DFT results

LaLu2Ga2 [Fmmm, orthorhombic] | r²SCAN | volume 26.1 Å³ per atom
MgCdSeS [P1] | PET-MAD-S 1.6 (machine-learned potential) | volume 25.0 Å³ per atom
GaAl5Sb6 [C222, orthorhombic] | PET-MAD-S 1.6+D3(BJ) (machine-learned potential) | volume 29.0 Å³ per atom
CoMnO3 [R-3] | optPBE-vdW | volume 9.6 Å³ per atom
famatinite-type In3GaAs4 [I-42m] | PET-OMAD-S (machine-learned potential) | volume 26.8 Å³ per atom
SrMg4O5 [C2/m] | r²SCAN | volume 11.3 Å³ per atom
Zr6Ti4AgAu [I4/mmm, tetragonal] | EAM (force field) | volume 20.5 Å³ per atom
Ga5PAs4 [I-4, tetragonal] | GFN1-xTB (tight binding) | volume 23.7 Å³ per atom
BaYPd2Ga2 [P-3m1, trigonal] | GGA-PBEsol | volume 22.6 Å³ per atom
PdGeS4 [C2/m, monoclinic] | r²SCAN+D3(BJ) | volume 19.0 Å³ per atom
hexagonal Mg3BN3, (11-20) biaxial strain, ε = -0.5% | PET-OMat-S (machine-learned potential) | volume 12.6 Å³ per atom [experiment: unstrained Mg3BN3 (P63/mmc): volume = 12.46 Å³/atom (diffraction)]
Mg3Zn2O5 [R-3m, rhombohedral], (0001) biaxial strain, ε = -1.6% | GAM | volume 9.7 Å³ per atom
CrAu2 [P63/mmc, hexagonal] | SevenNet-l3i5 (machine-learned potential) (remark: not the ground state; doubtful: it relaxed to a cell whose proportions differ from the given one's by over 8%) | volume 16.1 Å³ per atom
Pt | EAM (force field) | volume 15.1 Å³ per atom [experiment: volume = 15.08 Å³/atom (diffraction)]
AuSnSb [P3m1, trigonal] | HSE12s | volume 24.8 Å³ per atom
AgInAt4 [I-4, tetragonal] | r²SCAN | volume 46.2 Å³ per atom
CsKRb2Mg4Bi4 [I4mm, tetragonal] | AM05 | volume 36.3 Å³ per atom
CaMg2P2 [P-3m1, trigonal] | GGA-PBEsol | volume 21.2 Å³ per atom
Heusler TiCo2Si | r²SCAN | volume 11.7 Å³ per atom
Sn2Ge2Te7Se [P1, triclinic] | GGA-PBEsol | volume 33.3 Å³ per atom
Sc2Hf2O5Se2 [I4/mmm, tetragonal] | MACE-MPA-0 (machine-learned potential) | volume 16.2 Å³ per atom
Na2ZnSiS4 [I-4] | PET-OMAD-S (machine-learned potential) | volume 21.7 Å³ per atom
SrTeSO6 [R3, rhombohedral] | HSE06+D3 | volume 22.2 Å³ per atom
EuCuSF [P4/nmm, tetragonal] | HSE12s | volume 17.0 Å³ per atom [experiment: volume = 16.85 Å³/atom (diffraction)]